MgAs₂Te₂Se₂ in R3̄m; HSE06; calculated minimum vertical gap between the valence and conduction bands: 0.97 eV
V₂SnBaO₇ in Pc; HSE06; calculated minimum vertical gap between the valence and conduction bands: 3.33 eV
La₄BaSi₃O₁₃ in P6̄; r2SCAN; calculated minimum vertical gap between the valence and conduction bands: 4.83 eV
In6S7 in P21/m; HSE06; calculated minimum vertical gap between the valence and conduction bands: 0.81 eV; vs measured: band gap 0.64 eV (single crystal, electrical conductivity and Hall coefficient against temperature)